HSE06 gives TaPt<sub>2</sub> (space group Cmcm, orthorhombic) (+1.5% uniaxial strain along [100]) a volume of 16 Å^3/atom. Experimentally, unstrained TaPt2 (Cmcm) has a volume of 15.90 Å³/atom (diffraction).